Formula & Space group & Case & experiment & Functional & Result \\
\hline
AgCoAl & I4mm & +4.5% biaxial strain in the (001) plane, other dimensions held & - & MACE-MPA-0 (machine-learned potential) & elastic strain energy 37.15 meV per atom; average in-plane normal stress (+ tensile, − compressive) 8.209 GPa \\
Mg$_{3}$CdZn$_{2}$O$_{6}$ & P3m1 & - & - & GGA-PBEsol & calculated E$_{g}$ (direct) 0.940 eV \\
tungsten dinitride (WN$_{2}$) & P$\bar{6}$m2 & +2% uniaxial deformation along [1$\bar{1}$00] & - & GGA-PBEsol & mean lateral strain ε$_{lat}$ -0.400 % \\
CdSb$_{4}$Te$_{7}$ & P$\bar{3}$m1 & - & - & PBE+rVV10L & calculated bandgap 0.00 eV \\
GaAg & Pm-3m & - & - & GGA-PBEsol & formation energy per atom 0.04 eV per atom \\
ordered Ga$_{0.5}$Al$_{0.5}$ & Cmmm & - & - & PET-OMAD-S (machine-learned potential) & formation energy per atom 0.06 eV per atom \\
Hg$_{2}$VO$_{4}$ & Fd$\bar{3}$m & - & - & PBE+U & cell volume per atom 15.0 A^3/atom \\
Ti$_{2}$HfCN$_{2}$ & P3m1 & (0001)-plane biaxial strain: +2.4%, cell clamped out of plane & - & GGA-PBEsol & avg. NN distance r$_{NN}$ 2.188 Å; shortest bond length from C to its first coordination sphere 2.195 Å; longest C–X distance (X = first-shell neighbor) 2.245 Å \\
FeNiSi$_{2}$O$_{6}$ & R$\bar{3}$ & biaxial ε$_{∥}$ = +1%, (0001) plane & - & MACE-MPA-0 (machine-learned potential) & elastic strain energy 1.850 meV per atom; average in-plane normal stress (+ tensile, − compressive) 2.628 GPa \\
Pb$_{3}$SnS$_{2}$Se$_{2}$ & Pmmm & -2% uniaxial deformation along [100] & - & PET-OMAD-S (machine-learned potential) & cell volume per atom 26.4 A^3/atom \\
Hg$_{3}$Bi$_{2}$S$_{2}$Cl$_{8}$ & C2/m & - & volume 26.40 Å³/atom (293 K, diffraction) & MACE-MPA-0+D3(BJ) (machine-learned potential) & cell volume per atom 26.8 A^3/atom \\
Pb$_{2}$HfTiSe$_{6}$ & Pmm2 & - & - & PBE+U & average electron effective mass 0.86 m₀ \\